Computed values

PBE run on Ta, film with its surfaces parallel to the (001) planes, ≈10 Å thick, Ta → Au substitution at the outermost Ta sites finished: nearest-neighbor distance averaged over all atoms = 2.843 angstrom, vertical height h between the lowest and highest atoms = 8.076 angstrom, nearest-neighbor distance between a substituted site and the rest of the film = 2.835 angstrom
LDA run on ferroelectric orthorhombic ZrO₂, N_O (3-fold site), doped with 6.25% nitrogen finished: calculated max. energy gap near EF = 2.740 eV, calculated highest occupied to lowest unoccupied eigenvalue gap = 0.566 eV; vs expt.: undoped ZrO2 (phase not stated): band gap 5.8 eV (indirect)
r2SCAN+rVV10 run on BiSbSTe2, sheet finished: formation enthalpy = -0.23 eV per atom
PBEsol run on rock-salt ZrN(110) surface, t_film = 6.4 Å finished: surface formation energy = 2.96 J m⁻²
PBE run on CeSn₃(111) surface (Pm-3m, #221), t_film = 5.4 Å finished: nearest-neighbor distance averaged over all atoms = 3.187 angstrom, height difference between the highest and lowest nuclei in the film = 2.728 angstrom, shortest interatomic contact = 3.151 angstrom
PBE run on La₃ScCo₄Te₄ (P-43m, #215) finished: volume = 22.3 A^3/atom
AM05 run on K₃ZnH₅ (I4/mcm, #140), V_Zn×, 36-site supercell, all Δμ = 0 relative to the elemental phases (remark: doubtful: it includes the strain energy of another functional's geometry) finished: defect formation energy = 3.15 eV
PBEsol run on InGaAl₄N₆ (Cm, #8) finished: mean bond length at the Ga site for 4-fold coordination = 1.973 angstrom, mean bond length at the In site for 4-fold coordination = 2.107 angstrom
PBE run on YSc₂In₂N₅ (R-3m, #166) finished: lattice parameter a = 3.331 angstrom, c = 39.83 angstrom
PBE run on Mg₆As₂BiSb (Fmm2, #42), Se_As, 1 out of 10 (remark: doubtful) finished: substitution energy = -0.47 eV
r2SCAN run on Ta3Nb4W (Pmmm) finished: formation enthalpy = 0.00 eV per atom
LDA run on Cd₂AsPSe₆ (R3, #146), 2D sheet, N = 2 layers (remark: doubtful) finished: electron affinity χ = 5.29 eV
AM05 run on HfZrN (Cmmm), (100) surface, 15.0 Å film finished: N(E) within ~0.2 eV of EF = 0.637 states/eV per atom
PBEsol run on Sn6Ge8Si3C3 (Pm) finished: calculated density = 5.376 g cm⁻³, nearest-neighbor distance averaged over all atoms = 2.295 angstrom, lattice parameter a = 6.822 angstrom, unit-cell parameter b = 3.944 angstrom, c = 16.39 angstrom, cell angle beta (conventional cell) = 97.92 °
PBE run on TiMo₂Si₆(001) surface (C222, #21), t_film = 19.4 Å finished: work function φ = 4.18 eV
PET-OMat-S (machine-learned potential) run on RuNiSi₄(100) surface (C2/m, #12), t_film = 6.3 Å finished: surface formation energy = 1.22 J m⁻²
PBEsol run on tetragonal PtS, Cl_S, 1 out of 16 finished: substitution energy = 1.67 eV
PBE run on InP(110) surface, t_film = 8.3 Å finished: electron affinity χ = 3.89 eV; vs expt.: electron affinity 4.4 eV ((110) face, derived from the photoelectric threshold)
PBEsol run on Zr3Ti4NbN8 (Pm), S substituting for N (site 3 of 8), 6.25% S finished: N(E) within ~0.4 eV of EF = 0.390 states/eV per atom
rev-vdW-DF2 run on ilmenite LiNbO₃(10-11) surface, t_film = 4.3 Å (remark: doubtful: it includes the strain energy of another functional's geometry) finished: surface formation energy = 0.95 J m⁻²
r2SCAN run on InGaSeTe (Cm, #8), 2D sheet, 1-layer (remark: doubtful: it includes the strain energy of another functional's geometry) finished: formation enthalpy = -0.52 eV per atom
LDA run on ordered In₀.₅Ga₀.₅O (R3m, #160), 2D sheet, N = 4 layers (remark: doubtful) finished: electron affinity χ = 5.73 eV
r2SCAN+rVV10 run on ordered ZnS₀.₇₅Se₀.₂₅(010) surface (Cm, #8), t_film = 7.8 Å finished: electron affinity χ = 3.56 eV
WC run on B-Nb₂O₅ (C2/c, #15) finished: me* = 1.18 m₀; vs expt.: Nb2O5 (α): electron mass 4 m_e (oxygen-deficient, n-type, Seebeck effect)
LDA run on ScAlPAs (Pmn2₁, #31), As_Al×, 32-site supercell, all Δμ = 0 relative to the elemental phases (remark: doubtful: it includes the strain energy of another functional's geometry) finished: defect formation energy = 1.36 eV
PBEsol run on LiNbO3-type LiTaO₃, Liᵢ×, 40-atom supercell (remark: doubtful) finished: net μ_spin per cell = 0.086 Bohr magnetons, highest spin magnetic moment among all atomic sites = 0.018 Bohr magnetons
PBEsol run on Ni2GaSb (Pmn21), (100) surface, 7.3 Å film finished: surface formation energy = 1.37 J m⁻²
LDA+U run on BaCaZrTiO6 (F-43m) (remark: doubtful) finished: harmonic mean of the directional hole effective masses = 1.170 m₀
HSEsol run on zinc-blende CuCl(110) surface, t_film = 13.4 Å (remark: doubtful: the cells may differ in a second way, such as a distortion that only some of them made, so their differences needn't come from the stated change) finished: calculated band gap Eg = 2.50 eV; vs expt.: bulk CuCl (F-43m): band gap 3.4 eV (direct)
LDA run on Lu₂Pd₂In, film with its surfaces parallel to the (100) planes, thickness ≈ 8 Å, indices referred to the ordered cell, La substituted for the outermost Lu finished: work function φ = 2.87 eV
PBEsol run on Li (Im-3m) finished: N(E) within ~0.4 eV of EF = 0.485 states/eV per atom
PBEsol+D3(BJ) run on BiSbTe₃ (R3m, #160), 2D sheet, 1-layer (remark: doubtful: it includes the strain energy of another functional's geometry) finished: cleaving energy = 0.72 J m⁻²